Calculated properties

When NiScO$_3$ (P4mm) is calculated with DFT (PBEsol), the lattice parameter a is 3.571 angstrom, the length of lattice vector c is 4.080 angstrom, the mass density is 4.839 g/cm^3, the mean nearest-neighbour (NN) spacing is 1.903 angstrom, the smallest first-neighbour distance of oxygen is 1.818 angstrom and the distance from O to its farthest first-shell neighbor is 1.918 angstrom. We ran DFT (PBEsol) on Cu$_3$In$_3$N$_2$Bi$_2$ (P4mm) and found that its lattice parameter a is 4.219 angstrom, its length of lattice vector c is 10.54 angstrom, its mass density is 8.686 g/cm^3 and its mean nearest-neighbour (NN) spacing is 2.286 angstrom. When AlB$_2$N$_3$ (Cmc2$_1$) is calculated with r2SCAN meta-GGA, the lattice parameter a is 2.723 angstrom, the cell parameter along the b axis is 14.61 angstrom, the length of lattice vector c is 4.362 angstrom, the mass density is 3.468 g/cm^3, the mean nearest-neighbour (NN) spacing is 1.609 angstrom and the smallest first-neighbour distance of aluminum is 1.813 angstrom. Measurements on unstrained ZrTiO4 (orthorhombic, Pbcn) find a density of 5.06 g/cm³. When ZrTiO4 (Cmmm) (-1.5% uniaxial strain along [001]) is calculated with DFT-LDA, the lattice parameter a is 6.631 angstrom, the cell parameter along the b axis is 6.675 angstrom, the length of lattice vector c is 3.039 angstrom, the mass density is 5.014 g/cm^3, the mean nearest-neighbour (NN) spacing is 1.967 angstrom and the smallest first-neighbour distance of zirconium is 2.048 angstrom. We ran DFT (PBE) on GeSi$_2$O$_6$ (C222) and found that its lattice parameter a is 5.168 angstrom, its cell parameter along the b axis is 9.104 angstrom, its length of lattice vector c is 5.698 angstrom, its mass density is 2.785 g/cm^3 and its mean nearest-neighbour (NN) spacing is 1.637 angstrom. We ran DFT (PBE) on TiVCo2 (Pmm2) and found that its lattice parameter a is 2.703 angstrom, its cell parameter along the b axis is 4.152 angstrom, its length of lattice vector c is 4.433 angstrom, its mass density is 7.230 g/cm^3, its mean nearest-neighbour (NN) spacing is 2.500 angstrom and its smallest first-neighbour distance of titanium is 2.499 angstrom. Measurements on GaNaK2P2 (Ibam) find a = 6.613, b = 14.49, c = 6.401 Å (diffraction, on the paper's own axes). Measurements on unstrained GaNaK2P2 (orthorhombic, Ibam) find a density of 2.521 g/cm³ (X-ray density). When GaNaK$_2$P$_2$ (Ibam) (+1.5% uniaxial strain along [010]) is calculated with DFT (PBE), the lattice parameter a is 6.613 angstrom, the cell parameter along the b axis is 14.85 angstrom, the length of lattice vector c is 6.415 angstrom, the mass density is 2.455 g/cm^3, the mean nearest-neighbour (NN) spacing is 2.804 angstrom and the smallest first-neighbour distance of phosphorus is 2.483 angstrom. When AlInO$_3$ (R3c) (-1% biaxial strain in the (0001) plane) is calculated with DFT (PBE), the lattice parameter a is 5.147 angstrom, the length of lattice vector c is 13.61 angstrom, the mass density is 6.057 g/cm^3, the mean nearest-neighbour (NN) spacing is 1.940 angstrom, the smallest first-neighbour distance of indium is 2.116 angstrom and the distance from In to its farthest first-shell neighbor is 2.292 angstrom. When InGa3Te4 (P3m1) (-2% uniaxial strain along [1-100]) is calculated with PBE+D3(BJ), the lattice parameter a is 4.077 angstrom, the length of lattice vector c is 33.67 angstrom, the mass density is 5.645 g/cm^3, the mean nearest-neighbour (NN) spacing is 2.619 angstrom, the smallest first-neighbour distance of indium is 2.606 angstrom and the distance from In to its farthest first-shell neighbor is 2.810 angstrom. Measurements on Ti (P63/mmc) find a = 2.95, c = 4.683 Å (293 K) and a density of 4.5 g/cm³ (α, hexagonal). When α-Ti (P6$_3$/mmc) is calculated with DFT (PBEsol), the lattice parameter a is 2.897 angstrom, the length of lattice vector c is 4.578 angstrom, the mass density is 4.779 g/cm^3, the mean nearest-neighbour (NN) spacing is 2.835 angstrom, the smallest first-neighbour distance of titanium is 2.835 angstrom and the distance from Ti to its farthest first-shell neighbor is 2.897 angstrom. When NiNbSi (F$\bar{4}$3m) (at 6 GPa) is calculated with DFT-LDA, the lattice parameter a is 5.517 angstrom, the mass density is 7.109 g/cm^3, the mean nearest-neighbour (NN) spacing is 2.389 angstrom, the smallest first-neighbour distance of niobium is 2.389 angstrom, the distance from Nb to its farthest first-shell neighbor is 2.389 angstrom and the ΔV/V is -2.734 %. When GeSi$_5$N$_8$ (Pm) (-3.6% biaxial strain in the (100) plane) is calculated with DFT (PBEsol), the lattice parameter a is 7.768 angstrom, the cell parameter along the b axis is 2.833 angstrom, the length of lattice vector c is 7.424 angstrom, the mass density is 3.750 g/cm^3, the mean nearest-neighbour (NN) spacing is 1.716 angstrom and the smallest first-neighbour distance of germanium is 1.766 angstrom. When Ni$_2$PdPtSi$_4$ (Pm) (+2% biaxial strain in the (100) plane) is calculated with DFT (PBE), the lattice parameter a is 5.325 angstrom, the cell parameter along the b axis is 3.518 angstrom, the length of lattice vector c is 5.994 angstrom, the mass density is 7.858 g/cm^3, the mean nearest-neighbour (NN) spacing is 2.359 angstrom and the smallest first-neighbour distance of platinum is 2.412 angstrom. We ran DFT (PBE) on Ni$_2$PdCo$_2$Fe$_5$ (P4/mmm) (at 2 GPa) and found that its lattice parameter a is 2.969 angstrom, its length of lattice vector c is 13.56 angstrom, its mass density is 8.627 g/cm^3, its mean nearest-neighbour (NN) spacing is 2.477 angstrom, its smallest first-neighbour distance of palladium is 2.636 angstrom and its distance from Pd to its farthest first-shell neighbor is 2.969 angstrom. When TiSi$_2$TaC$_4$ (P3m1) (-1.6% biaxial strain in the (11-20) plane) is calculated with DFT (PBE), the lattice parameter a is 3.180 angstrom, the length of lattice vector c is 10.74 angstrom, the mass density is 5.801 g/cm^3, the mean nearest-neighbour (NN) spacing is 1.932 angstrom, the smallest first-neighbour distance of titanium is 1.981 angstrom and the distance from Ti to its farthest first-shell neighbor is 2.089 angstrom. In the lab, LaB6 (Pm-3m) at ambient pressure shows a = 4.157 Å (296 K). In the lab, LaB6 (cubic, Pm-3m) at ambient pressure shows a density of 4.76 g/cm³ (298 K). We ran r2SCAN meta-GGA on LaB6 (Pm-3m) (at 6 GPa) and found that its lattice parameter a is 4.109 angstrom, its mass density is 4.877 g/cm^3, its mean nearest-neighbour (NN) spacing is 1.836 angstrom, its smallest first-neighbour distance of boron is 1.639 angstrom, its distance from B to its farthest first-shell neighbor is 1.746 angstrom and its ΔV/V is -3.101 %.